Calculated properties

Q: What does GGA-PBEsol give for LiNbO3-type ZnGeO3?
A: The calculated band gap is 1.66 eV.

Q: What does HSEsol give for LuCuSnS3 [No. 11]?
A: The calculated band gap is 1.73 eV.

Task: estimate the vdW-DF3-opt2 result for VCr3B2 [Fmm2] (-0.8% uniaxial strain along [001]).
Answer: volume 9.5 Å³/atom

Q: What does r2SCAN+D3(BJ)-ATM give for InGa2Al3As6 [No. 156] (+1.5% biaxial strain in the (0001) plane)?
A: The energy relative to the unstrained cell is 5.380 meV/atom and the mean in-plane stress, positive in tension is 2.387 GPa.

Task: estimate the PET-OMat-S (machine-learned potential) result for Y2Co2In [No. 71].
Answer: shear modulus (Hill average) 31.00 GPa, Young's modulus (Hill average) 82.91 GPa, Poisson's ratio (Hill average) 0.337, longitudinal speed of sound in a polycrystal 4.304 km/s, transverse speed of sound in a polycrystal 2.133 km/s and elastic Debye temperature 262.6 K

Q: What does CHGNet 0.3.0 (machine-learned potential) give for NbV3Ni8 [Immm] (+1% biaxial strain in the (001) plane) (remark: without LO-TO splitting)?
A: The top optical phonon is 249 cm-1.

Q: What does GGA-PBEsol give for WPd4 [No. 139] (remark: without LO-TO splitting)?
A: The top optical phonon is 213 cm-1.

Task: estimate the PET-OMat-S (machine-learned potential) result for B20 MnSi [No. 198] (+2.25% biaxial strain in the (001) plane) (remark: without LO-TO splitting).
Answer: top optical phonon 437 cm-1
When unstrained MnSi (P213) is measured, the highest zone-centre phonon is 447 cm⁻¹ (single crystal, 288 K, Raman scattering).

Q: What does GAM give for La2CdCu [No. 123]?
A: The density of states within about 0.2 eV of the Fermi level is 1.439 states/eV per atom and the mean Fermi velocity is 2.302 10⁵ m/s.

Q: What does BEEF-vdW give for BaScPt2Zn [No. 119]?
A: The density of states within about 0.2 eV of the Fermi level is 0.589 states/eV per atom.

Task: estimate the HISS+SOC result for PbGeO4 [No. 14].
Answer: calculated band gap 2.30 eV

Task: estimate the HSE result for AgCuAl2Te4 [I-42m].
Answer: hole mass (harmonic mean over directions) 0.295 m_e